First-principles data

At the PBE level, La1 Lu1 O6 Y2 (P3m1) shows a volume of 14 Å³ per atom.
At the PBEsol level, YScIn2Al2N6 (Pm) shows a volume of 11 Å³ per atom.
At the r2SCAN+rVV10 level, cubic antiperovskite Ca3NP shows a volume of 21 Å³ per atom. In the lab, it shows a volume of 21.16 Å³/atom (diffraction).
According to PET-MAD-S 1.6+D3(BJ) (machine-learned potential), NaCl-type lithium hydride has a volume of 8 Å³ per atom. Measurements on it find a volume of 8.16 Å³/atom (diffraction).